First-principles data

Sc2AlGaN4 (space group P-1), P-1 order with 60% unlike pairs; AM05; average volume per atom: 10.2 Å³/atom
TaNbO5 (space group P21/m), +3.6% biaxial strain in the (001) plane; SevenNet-l3i5 (machine-learned potential); average volume per atom: 14.9 Å³/atom
α-Ti (space group P63/mmc), at 8 GPa; GFN1-xTB (tight binding); average volume per atom: 17.4 Å³/atom [measured: Ti (P63/mmc) at ambient pressure: volume = 17.66 Å³/atom (diffraction)]
CuPt-ordered GaAlAs2, -1.5% uniaxial strain along [1-100]; PBE; average volume per atom: 23.6 Å³/atom
Cd4Te3Se (space group P-43m), -0.5% biaxial strain in the (111) plane; PBE; average volume per atom: 34.4 Å³/atom
CuCdPI (space group Pmm2), at 1 GPa; vdW-DF-C09; average volume per atom: 25.5 Å³/atom
Hf2SiN4 (space group I-42d), +1.2% biaxial strain in the (001) plane; PBE; average volume per atom: 12.6 Å³/atom
CsMgBr3 (space group P63/mmc); PBE; average volume per atom: 35.8 Å³/atom
CsCl-type AuZn, +2% biaxial strain in the (001) plane; AM05; average volume per atom: 15.4 Å³/atom [measured: unstrained AuZn (Pm-3m): volume = 16.23 Å³/atom (diffraction)]
InSb3SeTe5 (space group Cm); MACE-MPA-0+D3(BJ) (machine-learned potential); average volume per atom: 30.9 Å³/atom
HgZnTe2 (space group P-4m2); Stillinger-Weber (force field); average volume per atom: 30.9 Å³/atom
Ti4CN3 (space group R-3m), -4.5% biaxial strain in the (0001) plane; PET-OMAD-S (machine-learned potential); average volume per atom: 8.9 Å³/atom
Li2TaNbO6 (space group R3), +2% biaxial strain in the (0001) plane; PBE; average volume per atom: 11.9 Å³/atom
La2Co2AlB2 (space group C2/c); PBE; average volume per atom: 16.2 Å³/atom
LiZn (space group P4/mmm); PBE; average volume per atom: 14.9 Å³/atom [measured: LiZn (Fd-3m): volume = 15.14 Å³/atom (diffraction)]
rhombohedral NaAsF6; LDA; average volume per atom: 11.1 Å³/atom
WTa3O8 (space group Pmmm), -1.6% uniaxial strain along [100]; PBE; average volume per atom: 11.8 Å³/atom
YFeTe3 (space group Pm-3m); PBE; average volume per atom: 27.5 Å³/atom
BaCaHf2O6 (space group P4/mmm); LAK; average volume per atom: 14.2 Å³/atom
Ba2ZrRuO6 (space group P4/mmm); MACE-MPA-0 (machine-learned potential); average volume per atom: 14.5 Å³/atom
In5BSbPAs4 (space group Pm); PBEsol; average volume per atom: 26.4 Å³/atom
Cd3ZnTe2Se2 (space group Cmm2), +0.75% uniaxial strain along [010]; PET-OMAD-S (machine-learned potential); average volume per atom: 29.6 Å³/atom
Li2GeS3 (space group Cmc21); MACE-MPA-0+D3(BJ) (machine-learned potential); average volume per atom: 19.7 Å³/atom
LaB6 (space group Pm-3m), +3% biaxial strain in the (001) plane; PET-OMat-S (machine-learned potential); average volume per atom: 10.8 Å³/atom [measured: unstrained LaB6 (Pm-3m): volume = 10.26 Å³/atom (diffraction)]
AgLiO (space group Cmme); SevenNet-0 (machine-learned potential); average volume per atom: 15.4 Å³/atom
RbGeBrI2 (space group Cm), +2.4% uniaxial strain along [001]; PBEsol; average volume per atom: 39.5 Å³/atom
CaH2GeO4 (space group I-42d), at 3 GPa; CHGNet 0.3.0 (machine-learned potential); average volume per atom: 10.2 Å³/atom
CuAu-I ordered InGaAs2 (space group P-4m2); LDA; average volume per atom: 24.9 Å³/atom
C (space group Fd-3m), -1.5% biaxial strain in the (111) plane; PBEsol; average volume per atom: 5.5 Å³/atom [measured: unstrained C (Fd-3m): volume = 5.67 Å³/atom (293 K, diffraction)]
Fe2Co2Ni (space group I4mm); EAM (force field); average volume per atom: 11.3 Å³/atom
K2TaNbO6 (space group P4/mmm), at 5 GPa; PBE; average volume per atom: 12.7 Å³/atom
Hg4Se3S (space group P-43m); Stillinger-Weber (force field); average volume per atom: 27.4 Å³/atom